Calculated properties

Compound; Space group; Case; Method; Volume per atom [Å^3/atom]; experiment
SnGe; No. 119; -; DFT-PBEsol; 23; -
PbSiS3; No. 161; -1% uniaxial strain along [0001]; PET-OMat-S (machine-learned potential); 29; -
CuLiS; No. 111; -; DFT-r2SCAN; 14; -
α-BeSO4; -; at 4 GPa; DFT-PBE; 11; BeSO4 (I-4) at ambient pressure: volume = 11.59 Å³/atom (diffraction)
zincblende SiGe; -; -; DFT-PBE; 22; -
Tl2CO; P3m1; -; DFT (LDA); 18; -
Mo3WSi8; No. 12; +0.8% biaxial strain in the (001) plane; DFT-r2SCAN; 14; -
SnSi2C3; P3m1; -; PET-OMAD-S+D3(BJ) (machine-learned potential); 12; -
scheelite-type ReNaO4; -; -; DFT-r2SCAN; 14; -
Ge2SiN4; No. 9; -4.5% biaxial strain in the (010) plane; DFT-PBEsol; 10; -
Cd2MgTe3; No. 156; -; r2SCAN+D4; 34; -
ZrSi3O8; No. 10; -; PW91; 9; -